At the PET-MAD-S 1.6 (machine-learned potential) level, the (11-20) surface of Sr2F3Cl (space group R3m) (6.3 Å film) shows a surface energy σ of 0.58 J/m2.

At the GFN1-xTB (tight binding) level, a neutral Se interstitial in W5S6Se4 (space group Cm) (30-atom cell) shows a computed largest eigenvalue gap in the neighborhood of the Fermi level of 0.726 eV and a computed HOMO-LUMO energy gap ΔEHL of 0.726 eV.

At the GGA-PBE level, Ru2PtNi (space group Cm) shows a density of states N(E) averaged over approximately EF ± 0.2 eV of 1.139 states/eV per atom and an average Fermi velocity of 3.479 10⁵ m/s.

At the PET-MAD-S 1.6 (machine-learned potential) level, the (100) surface of Al4ZnCu (space group I422, tetragonal) (t_film = 12.4 Å) shows a surface energy σ of 1.20 J/m2.

According to GGA-PBE, Ga incorporated on the Cd sublattice (Ga_Cd) in ordered Cd0.25Hg0.75Te (space group P-43m, cubic) (1 out of 4) (remark: doubtful) has a ΔE_sub of 0.40 eV.

At the optB88-vdW level, the (001) surface of FeSi-type SnRh (t_film = 5.1 Å) (remark: doubtful: it includes the strain energy of another functional's geometry) shows a surface energy σ of 0.86 J/m2.

At the GGA-PBEsol level, a sheet of GeCr2SiSe6 shows an ionization energy of 5.70 eV.

According to GGA-PBE, Ta substituting for Hf in HfO2 (space group P42/nmc) (1 in 8) has a cell parameter a of 3.591 Å, a lattice parameter c of 5.201 Å and a change in average atomic volume of -0.411 %.

At the GGA-PBEsol level, Zr incorporated on the Hf sublattice (Zr_Hf) (next to 6 N) in Ti2Hf2CN3 (space group R3m, rhombohedral) (25% Zr-doped) shows a density of states N(E) averaged over approximately EF ± 0.4 eV of 0.333 states/eV per atom.

According to PBE+D3(BJ), Li2CuAgGa4S8 (space group Amm2) (remark: doubtful: it includes the strain energy of another functional's geometry) has a mixing enthalpy with respect to I-42m LiCuGa2S4 and I-42m LiAgGa2S4 of 5.380 meV per atom.

At the PET-MAD-S 1.6 (machine-learned potential) level, the (110) surface of bcc tantalum (t_film = 18.6 Å) shows a surface energy σ of 2.51 J/m2. In experiments on Ta (Im-3m), the mean surface energy is 2.5 J/m² (at the melting point).

At the GGA-PBE level, Hf substituting for Nb in NbNiSi (space group F-43m) (1 in 8) (remark: doubtful) shows a density of states N(E) averaged over approximately EF ± 0.4 eV of 0.750 states/eV per atom.

According to r²SCAN, a neutral missing Si atom (V_Si) in 2H-silicon carbide (space group P6_3mc, hexagonal) (36-atom supercell at +1.5% equibiaxial strain parallel to (0001), C-rich growth conditions) (remark: doubtful: it includes the strain energy of another functional's geometry) has a formation enthalpy of 7.27 eV.

According to PET-OMat-S (machine-learned potential), the (100) surface of aluminum phosphate (space group I-4, tetragonal) (t_film = 10.1 Å) has a surface energy σ of 1.06 J/m2.

According to r²SCAN, the (100) surface of Ni2YSi2 (space group I4/mmm, tetragonal) (t_film = 7.8 Å) has a computed energy gap of 0.00 eV.

According to GGA-PBE, a (0001) film of La (about 9 Å thick) has a computed energy gap of 0.00 eV.

According to GGA-PBEsol, a neutral B interstitial (B_i) in yttrium nickel borocarbide (space group I4/mmm, tetragonal) (30-atom supercell, elemental reference states) has a formation enthalpy of 1.41 eV.

At the GGA-PBE level, InGa5As6 (space group Cm) shows a shortest nearest-neighbor distance of 2.485 Å.

According to r2SCAN+D3(BJ), O1-cobalt dioxide has a magnetic moment of 0.33 Bohr magnetons per atom.

According to r2SCAN+rVV10, Fe incorporated on the Ti sublattice (Fe_Ti) in strontium titanate (space group R3m, rhombohedral) (1 out of 7) (remark: doubtful) has a net spin magnetization integrated over the cell of 4 μ_B and a largest local magnetic moment (spin contribution) of 3.244 μ_B.

According to GGA-PBEsol, Ga4As2BrCl (space group Pm) has a ΔHf of -0.27 eV atom⁻¹.

According to TPSS, fcc yttrium (space group Fm-3m, cubic) has a density of states N(E) averaged over approximately EF ± 0.4 eV of 1.627 states/eV per atom.

According to vdW-DF-cx, a neutral Se-on-Te antisite (site 1 of 3) in Mo2SeTe3 (space group P3m1) (24-atom cell, from the pure elements) (remark: doubtful: it includes the strain energy of another functional's geometry) has a formation enthalpy of -0.57 eV.

According to HSE, Bi incorporated on the Mn sublattice (Bi_Mn) in rutile-type manganese(II) fluoride (1 out of 8) (remark: doubtful: the run may have ended in a false, metastable or unconverged electronic or spin state) has a net spin magnetization integrated over the cell of 4 μ_B.

At the GGA-PBE level, Zn4Li4As3P (space group P-43m, cubic) shows a polycrystalline longitudinal sound velocity of 5.085 km/s, a speed of sound (shear waves, polycrystal) of 3.124 km/s and a Debye temperature from elastic constants of 397.6 K.

According to LDA, S substituting for C in Si3C (space group R-3m) (1 in 8) has a density of states N(E) averaged over approximately EF ± 0.4 eV of 0.121 states/eV per atom.

At the GGA-PBEsol level, the (100) surface of orthorhombic copper germanium selenide (t_film = 4.0 Å) shows a computed energy gap of 0.54 eV. Experimentally, bulk Cu2GeSe3 (Imm2) has a band gap of 0.8 eV.

According to r2SCAN+D3(BJ), Al4Ga2As2PSb3 (space group Pm, monoclinic) has a computed energy gap of 0.67 eV.

According to GGA-PBEsol, Sc2Y2Si3 (space group P-6m2, hexagonal) has a density of states N(E) averaged over approximately EF ± 0.4 eV of 0.551 states/eV per atom.

According to GGA-PBE, P incorporated on the O sublattice (P_O) in Na3SbO3 (space group I-43m, cubic) (1 out of 12) has a net spin magnetization integrated over the cell of 1 μ_B and a largest local magnetic moment (spin contribution) of 0.202 μ_B.

According to GGA-PBEsol, half-Heusler LuNiSb (space group F-43m) has a volume of 19.7 Å³ per atom. In experiments on it, the volume is 20.04 Å³/atom (diffraction).

At the rev-vdW-DF2 level, V2Sn3O8 (space group C2, monoclinic) shows an electron band mass of 1.58 m_0.